{"compound": "LaAuO2", "space_group": "R-3m", "system": "at 10 GPa", "method": "PBE0", "calculated min. direct gap [eV]": 4.351}
{"compound": "cubic Cu₄OS", "space_group": "P4̄3m, no. 215", "system": "under uniaxial strain of -2% in the [111] direction", "method": "GW (G0W0@LDA)", "calculated min. direct gap [eV]": 1.727}
{"compound": "double perovskite Ba2ScTaO6", "space_group": "Fm-3m", "experiment": "band gap = 4.66 eV (powder, diffuse reflectance)", "method": "HSE03", "calculated min. direct gap [eV]": 4.375}
{"compound": "Rb2NiTe2", "space_group": "Immm", "system": "+3% shear strain between [100] and [010]", "method": "HSEsol", "calculated min. direct gap [eV]": 2.124}
{"compound": "hexagonal NaNbS₂", "space_group": "P6₃/mmc, no. 194", "system": "+1.5% (101̄0) biaxial strain", "method": "HSE06@PBE", "calculated min. direct gap [eV]": 1.718}
{"compound": "B1 MgSe", "system": "+1.2% (111) biaxial strain", "experiment": "unstrained MgSe (zinc blende, F-43m): band gap = 4.05 eV (300 K)", "method": "GW (G0W0@PBE)", "calculated min. direct gap [eV]": 3.663}
{"compound": "Sb₂Te₃", "system": "2D form", "method": "r2SCAN", "calculated min. direct gap [eV]": 0.989}
{"compound": "rocksalt HLi", "system": "-2% (001) biaxial strain", "method": "GLLB-SC", "calculated min. direct gap [eV]": 5.994}